trigonal Al2AsP (P3m1, No. 156), (11-20) surface plane, 3.9 Å film by HSE06@PBE -> ionization potential 6.3 eV
monoclinic Ga2AsI (Cm, No. 8) by PBEsol+D3(BJ) -> electronic DOS in a window of about ±0.4 eV centered on the Fermi energy 0.160 states/eV per atom
MgZn3O4 (Amm2), (010) surface, 11.9 Å film by HSE06@PBE (remark: doubtful: the k-points may have missed a band edge, or a crossing of bands) -> computed band gap 0.2 eV; vs experiment: MgZn3O4 (alloy, P63mc): band gap 3.83 eV (film, optical absorption)
RuNiAl4 (R-3m), (11-20) surface, 4.0 Å film by LDA -> E_vac − EF 4.6 eV
InGaAl2O6 (R3), Zn substituting for Al (site 2 of 2), 1 in 8 by MACE-MPA-0+D3(BJ) (machine-learned potential) -> substitutional energy 5.0 eV
trigonal Sn2S3Se (P3m1, No. 156), neutral sulfur on the selenium site (site 1 of 2), 36-atom cell by PBE0@PBE -> computed widest DOS gap near the Fermi level EF 2.000 eV, computed energy separation between the highest filled and lowest empty states 2.000 eV
orthorhombic Sr2LiGe3 (Pnnm, No. 58), neutral missing strontium atom (11-fold site), 48-atom cell by LDA -> electronic DOS in a window of about ±0.4 eV centered on the Fermi energy 0.264 states/eV per atom
HfZrO4 (Pmmn), (100) surface, 3.6 Å film by r²SCAN -> ionization potential 6.4 eV